Simulation summary

compound & space group & case & theory & remark & result & measured \\
\hline
In1 N1 & - & - & r2SCAN & without LO-TO splitting & highest phonon wavenumber at q = 0 (without LO–TO splitting) 573 1/cm & In1 N1 (F-43m): highest zone-centre phonon = 457 cm⁻¹ (film, Raman scattering) \\
C2 Ti1 V1 & R-3m & (11-20) plane strained biaxially by +2% & PBE & - & average DOS within approximately ±0.2 eV of the Fermi level 0.449 states/eV per atom; average Fermi velocity 3.838 10⁵ m/s; energy relative to the unstrained structure 13.88 meV/atom; average in-plane normal stress (+ tensile, − compressive) 11.29 GPa & - \\
Ga2 Ge1 Te4 & - & sheet & PBE & - & average DOS within approximately ±0.2 eV of the Fermi level 0.224 states/eV per atom & - \\
Y4Pd4InBi & No. 83 & at the lattice parameters of Y4Pd4AlBi & AM05 & - & average DOS within approximately ±0.2 eV of the Fermi level 0.593 states/eV per atom & - \\
As1 Ga1 In1 N1 & Pm & [010] axis strained uniaxially by +0.5% & PBEsol & - & average DOS within approximately ±0.2 eV of the Fermi level 0.103 states/eV per atom; energy relative to the unstrained structure 0.112 meV/atom; uniaxial stress σ (positive in tension) 0.521 GPa & - \\
gamma-CuI & - & - & PBE & without LO-TO splitting & highest phonon wavenumber at q = 0 (without LO–TO splitting) 121 1/cm & highest zone-centre phonon = 133 cm⁻¹ (single crystal, 80 K, Raman) \\
Au1 Bi1 Cu1 Sb1 & P3m1 & - & PET-OMat-S (machine-learned potential) & - & elastic modulus C$_{44}$ 18.61 GPa; polycrystalline Poisson's ratio ν (Hill average) 0.397; longitudinal sound speed in the polycrystalline material 3.006 km s⁻¹; polycrystalline transverse sound velocity 1.245 km s⁻¹; Debye temperature derived from elastic moduli 147.2 K & - \\
Nb1 O6 Ru1 Sr2 & I4/m & [110] axis strained uniaxially by -1% & PBEsol & - & net spin moment 0.1 μB per atom & - \\
Mg1 Se2 Zn1 & Fd-3m & - & PBE0 & - & computed E$_g$ 2.0 eV & - \\
Bi2AlFeO6 & Cm & on the lattice of Bi2RuFeO6 & RPBE & doubtful & average DOS within approximately ±0.2 eV of the Fermi level 0.117 states/eV per atom; spin polarization near E$_F$ -49.87 % & - \\
Ge1 Mg1 O5 Ti1 & Amm2 & (100) plane strained biaxially by +1.5% & PBEsol & - & energy relative to the unstrained structure 5.305 meV/atom; average in-plane normal stress (+ tensile, − compressive) 5.029 GPa & - \\
Si4 Ti3 W1 & Pmm2 & at 2 gigapascals & PBEsol & - & average DOS within approximately ±0.2 eV of the Fermi level 0.485 states/eV per atom & - \\
YLi3 & Fm-3m & - & SevenNet-0 (machine-learned potential) & - & bulk modulus 23 GPa & - \\
Mo1 S2 Se2 Ta1 & P-6m2 & - & LDA & doubtful: it includes the strain energy of another functional's geometry & enthalpy of formation -1.0 eV/atom & - \\
Cs2Pb2Cl3Br3 & Cm & - & LDA & - & ⟨d$_{NN}$⟩ (Pb site, 6-fold coordination) 2.843 Å & - \\
C & Fd-3m & (001) plane strained biaxially by -1% & PBEsol & - & energy relative to the unstrained structure 4.332 meV/atom; average in-plane normal stress (+ tensile, − compressive) -12.17 GPa & - \\
Hf1 O4 Zr1 & Pc & - & MACE-MPA-0 (machine-learned potential) & - & enthalpy of formation -3.6 eV/atom & - \\
PtNiGe2 & Pmn21 & +1% biaxial strain in the (001) plane, other dimensions held & r2SCAN+rVV10 & - & average DOS within approximately ±0.2 eV of the Fermi level 0.319 states/eV per atom & - \\
Nb1 P1 & P-6m2 & -2.25% biaxial strain parallel to (10-10), zero out-of-plane strain & r2SCAN & - & wavenumber of the lowest-lying optical phonon at the Brillouin zone centre (negative if imaginary) 356.7 1/cm & - \\
As2 Bi1 Ga2 In1 & P3m1 & cell parameters taken from InGa$_2$As$_2$Sb & PBEsol+D3(BJ) & - & average DOS within approximately ±0.2 eV of the Fermi level 0.159 states/eV per atom & - \\
Pb2 S1 Se1 & Pmm2 & - & revPBE & doubtful: it includes the strain energy of another functional's geometry & enthalpy of formation -0.5 eV/atom & - \\
I2 Pb1 Sb1 Y1 & P-6m2 & - & PBE0 & - & computed E$_g$ 1.6 eV & - \\
Cd1 S5 Se1 Zn5 & P3m1 & - & PBEsol+D3(BJ) & - & harmonic mean of the directional hole effective masses 0.428 m_0 & - \\
W4PBr & P4mm & - & PBE & - & average DOS within approximately ±0.2 eV of the Fermi level 0.664 states/eV per atom & - \\